Simulation summary

We ran DFT-HSE06 on a P_Se center (site 1 of 2) in trigonal PtSnS2Se2 (P3m1, trigonal) (1 out of 8) and found that its largest spin moment on one atom is 0.177 μB.

We ran PBE+rVV10L+U on rhombohedral CrSiTe3 (R-3, rhombohedral) and found that its largest spin moment on one atom is 3.564 μB. Experimentally, it has an ordered moment of 2.86 μB (layered rhombohedral, single crystal, for Cr, 2 K, dc magnetization).

We ran DFT-r2SCAN on rhombohedral CrBr3 and found that its largest spin moment on one atom is 3.045 μB. In experiments on it, the ordered moment is 2.83 μB (rhombohedral BiI3 type, for Cr, polarized neutron diffraction).

We ran mBJ on an As_S center in zincblende BeS (dopant: As, 6.25%) and found that its largest spin moment on one atom is 0.306 μB.

We ran r²SCAN+rVV10 on the (001) surface of NiNbO4 (P2/c) (9.9 Å film) and found that its largest spin moment on one atom is 0.856 μB.

When tetragonal MnZrSr2O6 (P4/mmm, tetragonal) is calculated with DFT-HSE06 (remark: not the ground state), the largest spin moment on one atom is 2.630 μB.

When Pb substituting for Sc (9-fold site) in ScSbSeTe2 (Cm) (1 in 6) is calculated with B3LYP, the largest spin moment on one atom is 0.084 μB.

When a Si_Sb center in a sheet of BiSbTe3 (+0.8% in-plane biaxial strain, 14.3% Si doping) is calculated with DFT-PBE, the largest spin moment on one atom is 0.176 μB.

When rhombohedral SbFeO3 (R3c, rhombohedral) is calculated with DFT-PBEsol, the largest spin moment on one atom is 3.625 μB.

When MnZnSe2 (R3m) is calculated with DFT-PBE, the largest spin moment on one atom is 4.255 μB.

We ran DFT-PBEsol on Sr2NiMoO6 (I4/m) and found that its largest spin moment on one atom is 1.559 μB. Experimentally, it has an ordered moment of 1.88 μB (for Ni, 20 K, neutron powder diffraction).

When orthorhombic CoBa2O4 (Pnma, orthorhombic) is calculated with DFT-PBE (remark: not the ground state), the largest spin moment on one atom is 2.965 μB. Measurements on CoBa2O4 (P21/c) find an ordered moment of 2.69 μB (for Co, at 5 K, by neutron diffraction, on a single crystal).

When the (110) surface of MnNiO2 (P4/mmm) (8.7 Å film) is calculated with DFT (LDA) (remark: not the ground state), the largest spin moment on one atom is 4.296 μB.

When cubic Au3Co (Pm-3m, cubic) is calculated with DFT-PBEsol, the largest spin moment on one atom is 1.799 μB.

We ran DFT (LDA) on a (11-20)-oriented rhombohedral CrCsS2 surface (R-3m, rhombohedral) (d_slab = 7.3 Å) and found that its largest spin moment on one atom is 3.438 μB.

When orthorhombic AsVO4 (Cmcm, orthorhombic) is calculated with HSEsol, the largest spin moment on one atom is 1.868 μB.

When calcite-type NiCO3 is calculated with PW91 (remark: not the ground state), the largest spin moment on one atom is 1.641 μB. In the lab, it shows an ordered moment of 1.9 μB (for Ni, at 4.5 K, by neutron diffraction, on a powder).

We ran RPBE+U on a sheet of CrOCl and found that its largest spin moment on one atom is 3.074 μB.

We ran DFT-PBE on a S_Pb[0] center in galena (PbS) (Fm-3m, cubic) (simulation box of 32 atoms) and found that its largest spin moment on one atom is 0.528 μB.

We ran DFT-r2SCAN on N substituting for O (next to 1 W) in tetragonal WO3 (P4/ncc) (8.33% N) (remark: doubtful) and found that its largest spin moment on one atom is 0.505 μB.

When a neutral Te vacancy in Sn2SeTe (R-3m) (28-atom cell) is calculated with DFT-HSE06, the largest spin moment on one atom is 0.000 μB.

When tetragonal MnMg3Te4 (P-4m2, tetragonal) is calculated with DFT (LDA), the largest spin moment on one atom is 4.422 μB.

When rhombohedral GaNdO3 (R-3c, rhombohedral) is calculated with DFT-PBEsol, the largest spin moment on one atom is 2.831 μB. As measured, GaNdO3 (Pnma) has an ordered moment of 1.1 μB (for Nd, powder neutron diffraction).

When the (10-10) surface of RbFeCl3 (P63/mmc) (12.2 Å film) is calculated with DFT-r2SCAN, the largest spin moment on one atom is 3.548 μB.